With DFT (PBEsol), we obtain for La2Pd4Pt2Si (C2/m) a volume of 18.2 Å³ per atom. Calculations on HfFeIr2Co2Ga2 (P-4m2) with DFT (PBEsol) yield a density of 13.63 g/cm³, a mean distance to the nearest neighbour of 2.551 Å, a lattice constant a of 4.010 Å, a lattice constant c of 6.637 Å and a mean distance from the Fe site to its 8 nearest neighbours of 2.522 Å. Calculations on MgC2 (P42/mnm) ((110) in-plane biaxial strain of -0.75%) with mTASK yield an electron effective mass of 0.40 electron masses. With SevenNet-l3i5 (machine-learned potential), we obtain for Ga7N3Sb2As2 (P1) (remark: doubtful: it relaxed to a cell whose proportions differ from the given one's by over 8%) a formation energy of -0.02 eV per atom. With r2SCAN meta-GGA, we obtain for CePtIn2 (Cmcm) a magnetic moment of 0.23 μB per atom. Calculations on HfFe4Zr (F-43m) with PBEsol+SOC yield a computed band gap of 0.00 eV. Calculations on Mg3Pd4Pb2 (P-3m1) with DFT-LDA yield a computed band gap of 0.00 eV. With HSE06 hybrid DFT, we obtain for MnGeO2 (Cmc21) ((010) in-plane biaxial strain of +1%) a magnetic moment of 0.00 μB per atom. With PBEsol+SOC, we obtain for KSbF6 (R-3) an electron effective mass of 0.86 electron masses. With TASK, we obtain for Zr3Pd2NiAl3 (P-62m) (under uniaxial strain of -0.5% in the [11-20] direction) a density of states within about 0.2 eV of the Fermi level of 0.336 states/eV per atom. Calculations on PuIr3B2 (P6/mmm) ((0001) in-plane biaxial strain of +2.4%) with r2SCAN meta-GGA (remark: doubtful; without LO-TO splitting) yield a highest zone-center phonon of 643 cm⁻¹. Calculations on orthorhombic BaSi2 (Pnma) with r2SCAN meta-GGA yield a computed smallest direct gap of 1.146 eV. In experiments on BaSi2 (Pnma), the smallest direct gap is 1.39 eV (film, 500 nm, 295 K, direct absorption edge from photocurrent spectrum). Calculations on InScN2 (P3m1) with DFT (PBEsol) (remark: doubtful) yield a mean electronic relative permittivity of 7.992 and a long-wavelength refractive index (mean over directions) of 2.827. Calculations on Nb3Pb2 (P4/mbm) with r2SCAN meta-GGA yield a density of states within about 0.2 eV of the Fermi level of 0.684 states/eV per atom. With r2SCAN meta-GGA, we obtain for Pb3Cd3S2Te4 (P4mm) a lattice constant a of 4.366 Å, a lattice constant c of 18.51 Å, a density of 7.215 g/cm³ and a mean distance to the nearest neighbour of 2.870 Å. With PET-MAD-S 1.6 (machine-learned potential), we obtain for Li2InBS4 (Ama2) a volume of 18.9 Å³ per atom. Calculations on C6H5ClN2 (P-1) with PET-MAD-S 1.6+D3(BJ) (machine-learned potential) yield a volume of 11.4 Å³ per atom. As measured, it has a volume of 12.61 Å³/atom (123 K, diffraction). With DFT (PBEsol), we obtain for CaGaSn (P63/mmc) (under 3 GPa) a density of states within about 0.4 eV of the Fermi level of 0.169 states/eV per atom. Calculations on NaCuHgSnTe4 (I-4) with DFT (PBEsol) yield a formation energy of -0.23 eV per atom. With DFT-LDA, we obtain for HfZr3Mo2Ge4 (Amm2) (remark: doubtful: it includes the strain energy of another functional's geometry) a formation energy of -0.73 eV per atom. Calculations on Cs2RbCoO6 (Fm-3m) with TASK yield a magnetic moment of 0.60 μB per atom. With HSE06 hybrid DFT, we obtain for Pt3Co2 (Cmmm) a volume of 14.4 Å³ per atom. With PET-OMat-S (machine-learned potential), we obtain for HoSeH (P-6m2) (remark: not the ground state) a volume of 16.5 Å³ per atom. Calculations on HfCdGa2 (P4/mmm) (cell parameters taken from HfZnGa2) with MS-PBEl yield a computed band gap of 0.00 eV. Calculations on H4CoO2F2 (C2/m) with rev-vdW-DF2 (remark: doubtful) yield a hole mass (harmonic mean over directions) of 6.816 m_e. With SevenNet-0 (machine-learned potential), we obtain for SnSi2O6 (C222) (C222 order with 33% unlike pairs) a formation energy of -2.30 eV per atom. Calculations on AlAu3O6 (C2/m) (+1% uniaxial strain along [010]) with DFT (PBEsol) (remark: doubtful: two programs disagree under PBEsol) yield a volume of 12.4 Å³ per atom. Calculations on Ga2AlB2N5 (R3m) with DFT (PBEsol) yield a hole mass (harmonic mean over directions) of 0.705 m_e. With DFT-LDA, we obtain for CoPtNi2Si4 (Amm2) (Amm2 atomic arrangement with 50% mixed pairs) a computed band gap of 0.00 eV. Calculations on BaPbScTiO6 (F-43m) with PBEsol+U (remark: doubtful) yield a volume of 13.2 Å³ per atom. Calculations on HfPd2NiGe2 (P-4m2) with r2SCAN meta-GGA yield a density of 10.23 g/cm³, a mean distance to the nearest neighbour of 2.602 Å, a lattice constant a of 3.815 Å, a lattice constant c of 6.634 Å and a mean distance from the Hf site to its 12 nearest neighbours of 2.761 Å. Calculations on Ba2AsTaO6 (Fm-3m) with HSE06 hybrid DFT yield a computed band gap of 3.35 eV.